Calculated properties

According to r2SCAN+rVV10, V₂Be₂CN₂ (space group P3̄m1) has a volume of 7.8 Å³/atom.
At the r2SCAN+rVV10 level, Cs₂NaP (space group R3m) shows a volume of 38.5 Å³/atom.
At the r2SCAN level, Rb₂Ni(PO₄)(OH) (space group Cc) shows a volume of 16.0 Å³/atom.
At the r2SCAN level, Ca₃(SO₄)₂(TeO₃) (space group P1) shows a volume of 14.2 Å³/atom.
At the r2SCAN+rVV10 level, B₂SeS₂ (space group P2₁/m) shows a volume of 22.4 Å³/atom.
At the r2SCAN+U level, Sr3La2Mn2O9 (space group I4mm) shows a volume of 14.3 Å³/atom.
At the r2SCAN level, Mn₈Al₉Si₇ (space group P4mm) shows a volume of 12.0 Å³/atom.
At the PBE level, KLi₆BiO₆ (space group R3̄m) shows a volume of 11.0 Å³/atom. Experiment gives KLi6BiO6 (R-3m) a volume of 10.65 Å³/atom (293 K, diffraction).
At the r2SCAN+D4 level, P₈S₁₉ (space group R3) shows a volume of 29.7 Å³/atom.
At the r2SCAN+rVV10 level, AgBa2IO6 (space group I4/m) shows a volume of 15.0 Å³/atom.
According to r2SCAN, LuGa3 (space group P63/mmc) has a volume of 18.2 Å³/atom. As measured, LuGa3 (Pm-3m) has a volume of 18.11 Å³/atom (diffraction).
According to PBE, Mg2SF2 (space group P-3m1) has a volume of 13.5 Å³/atom.
At the r2SCAN level, InAl3Te6 (space group Cm) shows a volume of 38.7 Å³/atom.
At the r2SCAN+U level, Fe₂O(AsO₄) (space group Pnnm) shows a volume of 13.4 Å³/atom.
According to r2SCAN, Cs₂SiF₆ (space group P6₃mc) has a volume of 18.4 Å³/atom. Experiment gives Cs2SiF6 (Fm-3m) a volume of 19.52 Å³/atom (diffraction).
At the r2SCAN level, LiMn4N5 (space group I4/m) shows a volume of 8.7 Å³/atom.
According to r2SCAN, Fe6ZnAs (space group Fm-3m) has a volume of 12.3 Å³/atom.
According to r2SCAN, TiC (space group P6₃/mmc) has a volume of 10.2 Å³/atom. In the lab, TiC (Fm-3m) shows a volume of 10.13 Å³/atom (diffraction).
At the r2SCAN level, ZnSnP₂ (space group R3m) shows a volume of 22.6 Å³/atom.
At the PBE level, Ta₄GeTe₂ (space group I4/mmm) shows a volume of 21.3 Å³/atom.
At the PBEsol level, LiSmO₂ (space group Pnma) shows a volume of 11.7 Å³/atom.
At the r2SCAN level, La3TaSb2As3 (space group P63/mcm) shows a volume of 26.0 Å³/atom.
According to r2SCAN, CsGe (space group C2/c) has a volume of 41.0 Å³/atom. As measured, CsGe (P-43n) has a volume of 39.77 Å³/atom (296 K, diffraction).
At the r2SCAN level, LaIrC₂ (space group Cc) shows a volume of 15.2 Å³/atom.